X2 phase yttrium monosilicate, biaxially strained by +2% in the (001) plane, cell otherwise fixed | hybrid DFT (HSE06) | calculated minimum direct band gap: 6.339 eV [measured: unstrained Y2SiO5 (C2/c): optical gap 6.69 eV (8 K)]
MgAs2O6 in P-421m | DFT (LDA) | calculated minimum direct band gap: 0.296 eV
C4H11NO2S in No. 31 | GW (G₀W₀@HSE06) | calculated minimum direct band gap: 9.853 eV
GeSiO4 in No. 20, (010) plane strained biaxially by +1% | HSE06@PBE | calculated minimum direct band gap: 6.316 eV
MgCd6S7 in R3m | DFT (r2SCAN) | calculated minimum direct band gap: 1.748 eV
InAlWO6 in No. 163 | PBE0 | calculated minimum direct band gap: 5.054 eV
CsTaAs2O8 in No. 12, (010) plane strained biaxially by -1% | TASK | calculated minimum direct band gap: 4.436 eV
Ba2ZrS2Te2 in I4/mmm, -3% uniaxial strain along [001] | hybrid DFT (HSE06) | calculated minimum direct band gap: 0.544 eV | E_strained − E_unstrained: 7.225 meV per atom | uniaxial tensile stress (negative in compression): -2.503 GPa
HgZn6S7 in No. 160 | hybrid DFT (HSE06) | calculated minimum direct band gap: 2.006 eV
titania-II in No. 60 | vdW-DF-C09 | calculated minimum direct band gap: 2.701 eV [measured: TiO2 (anatase, I41/amd): smallest direct gap 3.5 eV]
WMo3Se3Te5 in P3m1 | DFT (LDA) (remark: doubtful: the gap is so narrow that the bands may be crossed or inverted) | calculated minimum direct band gap: 0.818 eV
AgZnNbO4 in No. 82 | DFT (LDA) | calculated minimum direct band gap: 2.447 eV